{"compound": "KBaBi(11-20) surface", "space_group": "P6_3/mmc", "system": "12.1 Å thick layer", "method": "HSE06", "calculated band gap Eg [eV]": 0.31}
{"compound": "TaRu3", "space_group": "P6_3/mmc", "system": "neutral tantalum vacancy (VTa), 24-atom host supercell, Ru-rich regime", "method": "PBEsol", "defect formation energy [eV]": 3.30}
{"compound": "NbW3Se5Te3", "space_group": "P1", "system": "sulfur atom occupying a selenium lattice site (SSe) (site 5 of 5), 1 out of 10", "method": "r2SCAN", "mean density of states in a window of roughly ±0.4 eV centred on EF [states/eV per atom]": 0.362}
{"compound": "V2MoFe", "space_group": "P4/mmm", "system": "nickel atom occupying an iron lattice site (Ni_Fe), 1 out of 8", "method": "PBEsol", "mean density of states in a window of roughly ±0.4 eV centred on EF [states/eV per atom]": 0.896, "near-EF spin polarization [%]": 2.29, "total spin magnetic moment of the cell [Bohr magnetons]": 0.382, "largest local spin magnetic moment μ_spin [Bohr magnetons]": 0.171}
{"compound": "In3GaAl4Sb8", "space_group": "Pm", "system": "neutral antimony vacancy (VSb) (site 3 of 8), simulation box of 32 atoms", "method": "MGGAC", "calculated electronic gap between occupied and empty levels [eV]": 0.000}
{"compound": "Sn2BiSb3Te8", "space_group": "R3m", "method": "rVV10", "calculated electronic gap between occupied and empty levels [eV]": 0.167}
{"compound": "SrCa5Zn4(110) surface", "space_group": "P4/mmm", "system": "7.8 Å thick layer", "method": "r2SCAN", "average nearest-neighbour interatomic distance [Å]": 3.183, "distance between the top and bottom atomic planes of the slab [Å]": 6.318, "min. internuclear distance [Å]": 3.013}
{"compound": "Mg2YAu2", "space_group": "I4/mmm", "method": "optB88-vdW", "mean density of states in a window of roughly ±0.4 eV centred on EF [states/eV per atom]": 0.526}
{"compound": "Mo4Cr9", "space_group": "R-3m", "method": "PBEsol", "formation enthalpy [eV per atom]": 0.11}
{"compound": "Ca2LaSbO6(001) surface", "space_group": "P2_1/c", "system": "16.5 Å thick layer", "method": "PBEsol", "remark": "doubtful: the cells may differ in a second way, such as a distortion that only some of them made, so their differences needn't come from the stated change", "ionization energy [eV]": 4.54}
{"compound": "VRhNiZn", "space_group": "P4mm", "method": "PBEsol+DMFT", "largest paramagnetic-state d-shell local moment at long times [Bohr magnetons]": 0.442, "largest instantaneous d-shell moment m_inst [Bohr magnetons]": 1.935, "mass enhancement factor": 1.399}
{"compound": "SrCa4S5(100) surface", "space_group": "C2/m", "system": "5.8 Å thick layer", "method": "PET-MAD-S 1.6 (machine-learned potential)", "surface energy [J m-2]": 1.38}
{"compound": "TaRuSi(010) surface", "space_group": "Pnma", "system": "5.8 Å thick layer", "method": "HSE06", "remark": "doubtful: it includes the strain energy of another functional's geometry", "surface energy [J m-2]": 3.17}
{"compound": "Cu7In6(10-11) surface", "space_group": "R-3m", "system": "13.3 Å thick layer", "method": "HSE06", "WF [eV]": 4.15}
{"compound": "NbVGe2Sb2", "space_group": "P4mm", "system": "neutral antimony on the vanadium site (Sb_V), simulation box of 24 atoms", "method": "r2SCAN", "average outward displacement of the defect's nearest neighbors [Å]": 0.134, "largest displacement of a host atom [Å]": 0.252}
{"compound": "Ga4Al3P2As5", "space_group": "Cm", "method": "DD-r2SCANH", "calculated width of the largest electronic gap close to EF [eV]": 2.301, "calculated electronic gap between occupied and empty levels [eV]": 2.301}
{"compound": "ScAs3S6", "space_group": "P2_1/m", "system": "silicon atom occupying an arsenic lattice site (SiAs) (site 3 of 3), 1 out of 12", "method": "r2SCAN+D3(BJ)-ATM", "calculated width of the largest electronic gap close to EF [eV]": 0.557, "calculated electronic gap between occupied and empty levels [eV]": 0.244}
{"compound": "Fe2CuAl3", "system": "(110) film, about 8 Å thick, with Au for the outermost Cu", "method": "PBEsol", "WF [eV]": 4.85}
{"compound": "W3B2(101) surface", "space_group": "P4/mbm", "system": "9.7 Å thick layer", "method": "HSE06", "WF [eV]": 4.24}
{"compound": "scheelite-type ScVO4(001) surface", "space_group": "I4_1/a", "system": "10.5 Å thick layer", "measured": "bulk ScVO4 (I41/amd): optical gap 3.49 eV (77 K, lowest band of the luminescence excitation spectrum)", "method": "r2SCAN+D3(BJ)", "calculated band gap Eg [eV]": 2.79}
{"compound": "FrLiPo", "space_group": "P4/nmm", "system": "neutral copper in an interstitial position (Cu_i), simulation box of 24 atoms", "method": "PBEsol", "remark": "doubtful", "total spin magnetic moment of the cell [Bohr magnetons]": 0.000, "largest local spin magnetic moment μ_spin [Bohr magnetons]": 0.000}
{"compound": "K2PdF6", "space_group": "P-3m1", "system": "neutral potassium vacancy (VK), simulation box of 27 atoms", "method": "HSE06", "calculated width of the largest electronic gap close to EF [eV]": 3.704, "calculated electronic gap between occupied and empty levels [eV]": 0.000, "total spin magnetic moment of the cell [Bohr magnetons]": 1, "largest local spin magnetic moment μ_spin [Bohr magnetons]": 0.141}
{"compound": "BaH2TeO2F4", "space_group": "Pmn2_1", "system": "aluminum atom occupying a tellurium lattice site (AlTe), 1 out of 4", "method": "r2SCAN+D3(BJ)", "total spin magnetic moment of the cell [Bohr magnetons]": 1, "largest local spin magnetic moment μ_spin [Bohr magnetons]": 0.176}
{"compound": "WAu(110) surface", "space_group": "Pm-3m", "system": "13.6 Å thick layer", "method": "optB88-vdW", "mean density of states in a window of roughly ±0.2 eV centred on EF [states/eV per atom]": 1.057}